Simulation summary

When orthorhombic CsPt3Bi (Cmcm) is calculated with DFT (r2SCAN), the density is 10.78 g cm⁻³, the cohesive energy is 4.19 eV per atom and the total DOS at the Fermi energy is 0.39 per eV per atom.

We ran DFT-PBE on cubic Rb2NiPdF6 (Fm-3m) and found that its density is 4.90 g cm⁻³, its E_hull (compound itself excluded from the hull) is 34 meV/atom and its cohesive energy is 3.71 eV per atom.

We ran DFT (r2SCAN) on tetragonal CuNi2F6 (P42/mnm) and found that its cell volume per atom is 11 A^3/atom.

We ran r2SCAN+U on monoclinic FeO(OH) (Cc) and found that its net spin moment is 0.0 μ_B/atom.

We ran PBEsol+DMFT at 600 K with a fixed double counting on tetragonal VFe4Al8 (I4/mmm) (double counting: fixed, kelvin: 600) and found that its magnetic-ion share of the DMFT DOS at the gap edge where that share is smaller (0 if gapless or if a wide band sets the gap) is 0.0 %.

When orthorhombic Zn3Sn2ON4 (Cmc21) is calculated with DFT (r2SCAN), the net spin moment is 0.0 μ_B/atom.

When RbNaPdH2 (P4/nmm) is calculated with DFT (r2SCAN), the cell volume per atom is 19 A^3/atom.

When monoclinic Cd(OH)Cl·2H2O (Cm) is calculated with r2SCAN+rVV10, the net spin moment is 0.0 μ_B/atom.

We ran r2SCAN+U+rVV10 on CsCrNbCl6 (Cc) and found that its density is 2.96 g cm⁻³ and its E_hull (compound itself excluded from the hull) is 109 meV/atom.

When HfMo2 (Fd-3m) is calculated with DFT-PBE, the shear elastic modulus is 67 GPa and the modulus of elasticity in tension is 181 GPa.

We ran r2SCAN+U+rVV10 on monoclinic SrMn2O4 (P21/m) and found that its enthalpy of formation is -2.4 eV per atom.

When FeNi3P2 (Pn-3m) is calculated with DFT (r2SCAN), the enthalpy of formation is -0.5 eV per atom.

We ran r2SCAN+U on monoclinic MgMn2Fe3O8 (Cm) and found that its net spin moment is 0.4 μ_B/atom.

We ran DFT-PBE on orthorhombic Er3Pd4Sn4 (Immm) and found that its cell volume per atom is 22 A^3/atom.

We ran DFT (r2SCAN) on orthorhombic UGe2 (Cmmm) and found that its largest atomic magnetic moment is 2.19 μB, its μ0M is 0.00 T, its absolute value of the spin polarization at EF is 0.0 % and its E(lowest non-FM order) − E(FM) is -88 meV per magnetic atom. Experimentally, it has an ordered moment of 1.5 μB (orthorhombic, single crystal, for U) and a saturation magnetisation of 0.24 T.

When beta-LiAl (Fd-3m) is calculated with DFT (r2SCAN), the density is 1.77 g cm⁻³, the E_hull (compound itself excluded from the hull) is -16 meV/atom, the cohesive energy is 2.78 eV per atom and the total DOS at the Fermi energy is 0.16 per eV per atom. When it is measured, the density is 1.725 g/cm³ (δ, cubic).

We ran DFT (r2SCAN) on CeTh (P4/nmm) and found that its net spin moment is 0.0 μ_B/atom.

When hexagonal LiZr5Sb3 (P63/mcm) is calculated with DFT (r2SCAN), the enthalpy of formation is -0.7 eV per atom.

We ran DFT (r2SCAN) on rhombohedral SrBe9O10 (R3) and found that its theoretical lowest direct bandgap is 5.25 eV.

We ran DFT (r2SCAN) on tetragonal LaMnAsH (P4/nmm) and found that its enthalpy of formation is -0.9 eV per atom.

We ran DFT-PBE on monoclinic GeTa2O7 (C2) and found that its net spin moment is 0.0 μ_B/atom.

When orthorhombic GaVO4 (Cmcm) is calculated with DFT (r2SCAN), the net spin moment is 0.0 μ_B/atom.

When monoclinic CoPt3Sn2Se12 (C2/m) (no spin) is calculated with r2SCAN+rVV10, the density is 7.59 g cm⁻³, the cohesive energy is 3.89 eV per atom and the total DOS at the Fermi energy is 0.294 per eV per atom.

When defect chalcopyrite HgGa2Te4 (start: r²SCAN) is calculated with G₀W₀@r2SCAN, the minimum over k of Ec(k) − Ev(k) in r2SCAN-based G0W0 is 1.70 eV and the ΔEg (direct minus fundamental, G0W0 from r²SCAN) is 0.00 eV.

We ran r2SCAN+U on monoclinic Cs3Cr2F12 (Cm) and found that its enthalpy of formation is -2.8 eV per atom.

We ran hybrid DFT (HSE06) on monoclinic KNaO (C2/c) and found that its cell volume per atom is 19 A^3/atom.

When trigonal Bi2O2Se (P-3m1) is calculated with DFT (r2SCAN), the cell volume per atom is 19 A^3/atom. Measurements on Bi2O2Se (I4/mmm) find a volume of 18.49 Å³/atom (diffraction).

When monoclinic NaAuSe2 (P21/c) is calculated with hybrid DFT (HSE06), the theoretical band gap is 1.6 eV.

We ran r2SCAN+U+rVV10 on orthorhombic Ni4CrCl10 (Pnnm) and found that its largest altermagnetic splitting between spin-up and spin-down bands is 0.17 eV and its average AM spin splitting is 0.068 eV.

When rhombohedral CsSnI3 (R-3m) is calculated with hybrid DFT (HSE06), the theoretical lowest direct bandgap is 2.24 eV.

We ran r2SCAN+U+rVV10 on VO2(M1) (remark: the magnetic order is undecided) and found that its largest atomic magnetic moment is 0.82 μB, its μ0M is 0.40 T and its E(lowest non-FM order) − E(FM) is 0.0 meV per magnetic atom.

We ran DFT (r2SCAN) on Cs2CaO2 (Ibam) and found that its cell volume per atom is 25 A^3/atom.